DFT results

According to PBEsol, the (11-20) ordered MgS<sub>0.8</sub>Se<sub>0.2</sub> surface in No. 160 (6.0 Å film) has a calculated band gap of 2.86 eV. According to r2SCAN, a 2D form of Mg<sub>2</sub>H<sub>2</sub>O<sub>3</sub> in No. 164 (2 layers) has a calculated band gap of 3.48 eV. At the vdW-DF-cx level, the (10-10) surface of TiC in P63/mmc (9.3 Å film) shows a calculated band gap of 0.00 eV. At the HSE06@PBE level, the (11-20) ordered ZnS<sub>0.5</sub>Se<sub>0.5</sub> surface in No. 160 (5.8 Å film) shows a calculated band gap of 3.14 eV. At the PBE+rVV10L level, NbMoSe<sub>3</sub>Te in No. 156 shows a calculated band gap of 0.00 eV. At the HSE06 level, the (11-20) Be<sub>3</sub>ZnS<sub>2</sub>Se<sub>2</sub> surface in No. 160 (3.6 Å film) shows a calculated band gap of 4.75 eV. At the HSE06@PBE level, demicheleite-(I) (bismuth thioiodide) shows a calculated band gap of 2.51 eV. Experiment gives it a band gap of 1.63 eV (band-edge photoluminescence peak at room temperature). At the HSE03 level, the (0001) tellurium-I surface (17.9 Å film) shows a calculated band gap of 0.27 eV. Measurements on bulk Te (P3121) find a band gap of 0.32 eV (298 K). According to PBE, the (010) surface of SiO2 in Pna21 (7.1 Å film) has a calculated band gap of 3.59 eV. Experimentally, bulk SiO2 (phase not stated) has a band gap of 9.0 eV (300 K). At the PBEsol level, the (110) rutile germanium(IV) oxide surface in No. 136 (12.7 Å film) shows a calculated band gap of 1.12 eV. Experiment gives bulk GeO2 (rutile, P42/mnm) a band gap of 4.68 eV. At the PBE level, Cs2PdHgI6 in I4/mmm shows a calculated band gap of 0.95 eV. At the rSCAN level, ordered ZrSn<sub>0.5</sub>Ge<sub>0.5</sub>O<sub>4</sub> in No. 10 shows a calculated band gap of 2.35 eV. At the r2SCAN level, the (11-20) surface of WMo2CrN4 in P-3m1 (4.2 Å film) (remark: doubtful) shows a calculated band gap of 0.00 eV. At the PBE level, the (001) PdNiSi<sub>2</sub> surface in No. 11 (17.8 Å film) shows a calculated band gap of 0.00 eV. At the PBEsol level, a sheet of HfZrSnS6 shows a calculated band gap of 1.01 eV. At the GW (G0W0 from PBE) level, ordered InGa<sub>0.5</sub>Al<sub>0.5</sub>S<sub>3</sub> in No. 8 shows a calculated band gap of 1.91 eV. At the rev-vdW-DF2 level, a 2D form of α-plumbous oxide (1 layer) shows a calculated band gap of 2.51 eV. When bulk PbO (litharge (α, tetragonal), P4/nmm) is measured, the band gap is 1.9 eV. According to r2SCAN, the (001) surface of IrCoGeSi in P21 (9.6 Å film) has a calculated band gap of 0.00 eV. At the LDA level, the (11-20) ferroelectric lithium metaniobate surface in No. 161 (10.3 Å film) shows a calculated band gap of 3.08 eV. Experiment gives bulk LiNbO3 (R3c) an optical gap of 3.72 eV (single crystal, nominally pure, congruent composition (Li-deficient), optical transmission edge). According to PBE0, ordered Sr<sub>0.5</sub>Ca<sub>0.5</sub>TiO<sub>3</sub> in No. 121 has a calculated band gap of 4.36 eV. At the PW91 level, the (010) ordered Ta<sub>0.5</sub>Nb<sub>0.5</sub>As<sub>0.5</sub>P<sub>0.5</sub> surface in No. 44 (6.9 Å film) shows a calculated band gap of 0.00 eV. According to r2SCAN, the (100) surface of WMo3 in C2/m (13.3 Å film) has a calculated band gap of 0.00 eV. At the HSE06@PBE level, alpha-germanium(II) sulfide shows a calculated band gap of 1.91 eV. Experimentally, it has a band gap of 1.74 eV (orthorhombic, 4.2 K). According to WC, the (11-20) surface of CsRbH2 in R-3m (11.0 Å film) has a calculated band gap of 2.02 eV. According to HSE06, the (11-20) ordered LiZnP<sub>0.5</sub>As<sub>0.5</sub> surface in No. 160 (4.1 Å film) has a calculated band gap of 2.27 eV. According to HSE06, the (110) surface of chalcopyrite CuInSe2 in I-42d (10.2 Å film) has a calculated band gap of 1.47 eV. Experimentally, bulk CuInSe2 (I-42d) has a band gap of 1.0 eV. According to HSE06+D3(BJ), La2TeSO2 in Aem2 has a calculated band gap of 0.63 eV. According to HSEsol, luzonite Al<sub>0.25</sub>Ga<sub>0.75</sub>As in No. 215 has a calculated band gap of 1.30 eV. Measurements on Al0.25Ga0.75As (alloy, F-43m) find a band gap of 1.81 eV (film, 300 K, direct, reflectivity). At the HSE06@PBE level, CaY<sub>2</sub>Te<sub>4</sub> in No. 10 shows a calculated band gap of 1.26 eV. According to PBE, the (001) facet of elemental sulfur (S) in No. 221 (20.3 Å film) has a calculated band gap of 0.00 eV. In experiments on bulk S (orthorhombic, Fddd), the band gap is 2.6 eV. At the PBE level, the (001) surface of rock-salt RbF in Fm-3m (11.5 Å film) shows a calculated band gap of 4.84 eV. Measurements on bulk RbF (rock salt, Fm-3m) find a band gap of 10.3 eV (mostly low-temperature values). According to PBE+D3, the (101) tetragonal lanthanum oxide chloride surface (14.2 Å film) has a calculated band gap of 4.01 eV.